DFT results

orthorhombic PbVO3Cl [Pnma, no. 62] (on the r2SCAN+rVV10 structure) was studied in r2SCANh, where its computed E_g (direct) equals 3.12 eV. Experimentally, it has a band gap of 2.25 eV (powder, diffuse reflectance).
Within revTPSS, tetragonal ErAu2 [I4/mmm, no. 139] is found to have an a of 3.643 Å and a lattice parameter c of 8.916 Å. Experimentally, it has a = 3.662, c = 8.92 Å (MoSi2 type).
wittichenite (BiCu3S3) was studied in vdW-DF3-opt2, where its volume equals 18.6 Å³ per atom. In experiments on it, the volume is 19.26 Å³/atom (diffraction).
Within RPBE, trigonal Li2ZrF6 (remark: without LO-TO splitting) is found to have an ω_max(Γ) of 538 cm^-1.